Calculated properties

When Sb2Te3 (R-3m) is measured, the volume is 31.97 Å³/atom (302 K, diffraction). PBE+D3(BJ) predicts that Sb₂Te₃ in R3̄m has a volume per atom of 31.5 Å³ per atom. MEAM (force field) gives CoCu in P-6m2 (-2.4% biaxial strain in the (11-20) plane) a volume per atom of 11.4 Å³ per atom. GGA-PBE gives ScGaN₂ in C2/m (+3% biaxial strain parallel to (001)) a volume per atom of 11.1 Å³ per atom. In the lab, unstrained Ca2Ta2O7 (Fd-3m) shows a volume of 12.67 Å³/atom (diffraction). GGA-PBEsol predicts that cubic pyrochlore Ca₂Ta₂O₇ (+0.75% biaxial strain parallel to (111)) has a volume per atom of 13.0 Å³ per atom. In the lab, LaN (Fm-3m) shows a volume of 18.30 Å³/atom (diffraction). LDA gives rock-salt LaN a volume per atom of 18.0 Å³ per atom. GGA-PBE predicts that Ti4Fe2B in Fd-3m has a volume per atom of 13.8 Å³ per atom. PET-OMAD-S (machine-learned potential) gives Hf₃Zr₅N₈ in P6̄m2 (uniaxial [0001] strain of +0.75%) a volume per atom of 11.6 Å³ per atom. GGA-PBEsol predicts that MgZnO2 in R-3m has a volume per atom of 9.5 Å³ per atom. GGA-PBE gives MgAl in R3̄m a volume per atom of 19.5 Å³ per atom. LAK gives ScYN₂ in P4/mmm a volume per atom of 13.5 Å³ per atom. In the lab, unstrained Cu2ZnSnS4 (I-4) shows a volume of 20.02 Å³/atom (293 K, diffraction). RPBE predicts that stannite-type Cu₂ZnSnS₄ (+2.4% biaxial strain parallel to (100)) has a volume per atom of 22.1 Å³ per atom. PET-MAD-S 1.6+D3(BJ) (machine-learned potential) predicts that Hf₂TiS₃Se₃ in Cm (+0.75% biaxial strain parallel to (001)) has a volume per atom of 22.8 Å³ per atom. GGA-PBEsol gives YSc₂InN₄ in I4̄m2 (+0.75% biaxial strain parallel to (001)) a volume per atom of 12.5 Å³ per atom. GGA-PBEsol gives CoMnV₂O₇ in C2 a volume per atom of 11.7 Å³ per atom. PBE+U predicts that Ca₃NdMn₄O₁₂ in Pm has a volume per atom of 11.2 Å³ per atom. Measurements on ZnCl2 (P21/c) find a volume of 25.33 Å³/atom (diffraction). LAK predicts that ZnCl₂ in Pnnm has a volume per atom of 21.4 Å³ per atom.